Calculated properties

formula, space group, case, method, mean atomic volume [Å3/atom], observed
ZnRh₂Ta, I4/mmm, -, PET-OMat-S (machine-learned potential), 14.9, -
SbSeBr, P6₃mc, -, HSE06+D3(BJ), 28.2, -
WNbSi, Fmmm, -, hybrid DFT (HSE06), 15.2, -
Sc3InO6, P-3m1, -, DFT (r2SCAN), 12.5, -
Mg5Li, P-62m, -, LAK, 21.8, -
Ge₃H₁₂GaN, R3m, -, r2SCAN+D3(BJ), 12.4, -
InPt₂TiCa, I-4m2, -, HISS, 20.7, -
TiZrAs, I4/mmm, 5 GPa, MACE-MPA-0 (machine-learned potential), 17.1, -
BeLiP, P4/nmm, under uniaxial strain of -0.75% in the [001] direction, DFT (PBEsol), 12.7, unstrained BeLiP (P4/nmm): volume = 13.15 Å³/atom (diffraction)
PtRh₂Mo₃, P3m1, -, DFT (LDA), 14.4, -
AlBP₂, P3m1, 5 GPa, DFT (r2SCAN), 15.3, -
ordered Sc₀.₅Al₀.₅N, P3m1, (11-20) in-plane biaxial strain of +1%, DFT (r2SCAN), 12.5, -
ordered Cd₀.₅Zn₀.₅Te, Pmm2, (001) in-plane biaxial strain of -2%, PET-OMat-S (machine-learned potential), 32.3, -
SnNaI₃, Cmc2₁, -, DFT (LDA), 36.1, -
Mg3ZnO4, Imm2, -, optPBE-vdW, 11.5, -
Ga₃Al₃InP₄Sb₃, Cm, (001) in-plane biaxial strain of -3%, DFT (PBEsol), 23.4, -